Ge3N8Si2Sn (space group Pm), +2.4% strain along [100], no Poisson relaxation; mBJ; conduction-band effective mass 0.35 m₀
FMgMn5O7 (space group R3m); PBE+U; lattice constant a 6.150 Å; c lattice constant 15.26 Å
ordered Mg0.25Zn0.75O (space group Cm), P3m1 configuration; HSE06@PBE; calculated band-gap energy 3.08 eV [observed: Mg0.25Zn0.75O (alloy, wurtzite, P63mc): band gap = 3.8 eV (film, 300 K, optical absorption)]
HfO6Si2 (space group C2), +0.8% equibiaxial strain in (001); PBE; lattice constant a 9.981 Å; b lattice parameter 5.052 Å; c lattice constant 5.856 Å; D_calc 3.721 g/cm3; average nearest-neighbor distance 1.667 Å; shortest Si–neighbor distance in the first coordination shell 1.629 Å
Ag2AlCu (space group Pmm2); PET-MAD-S 1.6 (machine-learned potential) (remark: without LO-TO splitting); maximum zone-center phonon frequency (no LO-TO splitting) 265 cm⁻¹
ordered GeS0.25Se0.75 (space group Pm), (001) biaxial strain, ε_∥ = -3%, ε_⊥ = 0; rev-vdW-DF2; strain energy per atom 15.09 meV/atom; mean in-plane stress σ_∥ (positive = tensile) -3.727 GPa
Fe2LiO4Sc (space group P4/mmm); PBE; average DOS within approximately ±0.2 eV of the Fermi level 0.454 states/eV per atom; spin polarization ratio near the Fermi energy -58.79 %; largest atomic spin magnetic moment 2.616 μ_B
Al2NiPt (space group P2_1), +0.8% equibiaxial strain in (010); PBEsol; lattice constant a 4.764 Å; b lattice parameter 4.731 Å; c lattice constant 4.769 Å; D_calc 9.508 g/cm3; average nearest-neighbor distance 2.466 Å; shortest Pt–neighbor distance in the first coordination shell 2.495 Å
InGa3Al2As6 (space group C2), +5.4% shear strain between [001] and [010]; PBE; average nearest-neighbor distance 2.485 Å; shortest Al–neighbor distance in the first coordination shell 2.468 Å; longest Al–X distance (X = first-shell neighbor) 2.537 Å
AlCo2Nb (space group P4/mmm); BLYP; average DOS within approximately ±0.2 eV of the Fermi level 0.750 states/eV per atom; average electron speed at the Fermi level 3.799 10⁵ m/s
Nb2O8TaTi (space group Cm); PBEsol; V/N 12.9 Å^3/atom
AuZn2 (space group I4/mmm), ε_[110] = +2.25%, uniaxial; PET-MAD-S 1.6 (machine-learned potential) (remark: without LO-TO splitting); maximum zone-center phonon frequency (no LO-TO splitting) 172 cm⁻¹
silicon carbide (space group P3m1), +3% strain along [0001], no Poisson relaxation; GFN1-xTB (tight binding); calculated band-gap energy 2.16 eV [observed: unstrained SiC (4H, P63mc): band gap = 3.26 eV (below 5 K)]
BaFe2Se3 (space group Cmcm); AM05; average DOS within approximately ±0.4 eV of the Fermi level 0.684 states/eV per atom
GaIn3SSe3 (space group P3m1); PET-OMAD-S+D3(BJ) (machine-learned potential); bulk modulus B_0 37 GPa
Co3Fe (space group Pm-3m); MEAM (force field); speed of sound (longitudinal, polycrystalline) 6.171 km s⁻¹; transverse acoustic velocity v_T in polycrystalline form 3.141 km s⁻¹; Debye temperature from elastic constants 466.5 K
tungsten mononitride (space group P6_3/mmc), (0001) biaxial strain, ε_∥ = +3%, ε_⊥ = 0; r²SCAN; average DOS within approximately ±0.2 eV of the Fermi level 0.319 states/eV per atom; strain energy per atom 49.90 meV/atom; mean in-plane stress σ_∥ (positive = tensile) 24.89 GPa
SnSrTi2O6 (space group P4/mmm); GW (G0W0 from PBE); calculated minimum direct band gap 3.000 eV
B2Ir2Zn (space group I4/mmm), -3.6% equibiaxial strain in (001); PBE; V/N 11.1 Å^3/atom [observed: unstrained B2Ir2Zn (I4/mmm): volume = 11.08 Å³/atom (diffraction)]
O9Pb3Ti2Zr (space group Pmm2); r²SCAN (remark: without LO-TO splitting); maximum zone-center phonon frequency (no LO-TO splitting) 735 cm⁻¹
V2Sn2S7Se (space group P3m1); PET-OMat-S+D3(BJ) (machine-learned potential); V/N 20.1 Å^3/atom
GaInS3 (space group Cm); LDA; hole effective mass (harmonic mean over directions) 0.881 m₀
Al3Ga2N6Sc (space group Cm); PBEsol; V/N 11.4 Å^3/atom
O8SiSnZn4 (space group I-4); PBEsol (remark: doubtful); hole effective mass (harmonic mean over directions) 3.190 m₀